Within WC, TiTcPdAl (#216) is found to have a density of states N(E) averaged over approximately EF ± 0.2 eV of 0.111 states/eV per atom.
NaCuMnSe₂ (#8) was studied in N12, where its largest local magnetic moment (spin contribution) equals 3.927 μ_B.
MnPdP (#59) (two-up, two-down spin sequence) was studied in LDA+SOC, where its largest local magnetic moment (spin contribution) equals 1.314 μ_B and its largest absolute orbital contribution to an atom's magnetic moment equals 0.010 μ_B.
Within HSE, ErPdO₂ (#166) is found to have a largest local magnetic moment (spin contribution) of 2.946 μ_B.
MgCuZn₂O₄ (#121) was studied in GGA-PBEsol, where its magnetic moment per atom equals 0.12 Bohr magnetons per atom.
Within HSE, InGaAs₂ (#156) (biaxially strained by +0.8% in the (101̄0) plane) is found to have a calculated direct gap Eg,dir of 0.396 eV. In the lab, Ga0.5In0.5As (alloy, F-43m) shows a band gap of 0.72 eV (polycrystal, 300 K, direct, n = 5e16 to 2.5e18 cm-3, photoconductivity).
TaMoCo5Ru (P4/mmm) was studied in GGA-PBEsol, where its lowest optical-branch frequency at the BZ center (negative for an imaginary mode) equals 128.1 cm⁻¹.
Within vdW-DF2, CoPtNi₂Ge₂ (#99) (at the lattice parameters of PdPtNi₂Ge₂) is found to have a density of states N(E) averaged over approximately EF ± 0.2 eV of 0.718 states/eV per atom, a spin polarization near the Fermi level of -57.30 % and a largest local magnetic moment (spin contribution) of 0.690 μ_B.
W₃TaS₂Se₄Te₂ (#156) was studied in rev-vdW-DF2, where its density of states N(E) averaged over approximately EF ± 0.4 eV equals 0.292 states/eV per atom.
Within DFT-LDA, Sr₄CrFeO₆ (#12) (uniaxial ε_[001] = +1.6%, ε⊥ = 0) is found to have a magnetic moment per atom of 0.00 Bohr magnetons per atom.
sulphur hexafluoride (#229) (under 6 GPa) was studied in HSE06+D3, where its cell length a equals 5.384 Å, its mass density equals 3.108 g/cm3 and its mean NN distance equals 1.552 Å. Experimentally, SF6 (phase not stated) at ambient pressure has a density of 2.51 g/cm³ (solid).
Within r²SCAN, ZrTl₆ (#225) is found to have a calculated band-gap energy of 0.00 eV.
Rb₂InH₅ (#123) was studied in r²SCAN, where its calculated direct gap Eg,dir equals 2.099 eV.
Within r²SCAN, SrPdCl₆ (#148) is found to have a bulk modulus B of 26 GPa.
Ti₂SiCrC₄ (#156) was studied in GGA-PBEsol, where its magnetic moment per atom equals 0.20 Bohr magnetons per atom.
Within rigid-ion Morse (force field), ilmenite-type magnesium metasilicate (ε_[11̄00] = -1.5%, uniaxial) is found to have an atomic volume of 9.2 Å3/atom. As measured, unstrained MgSiO3 (R-3) has a volume of 8.75 Å³/atom (diffraction).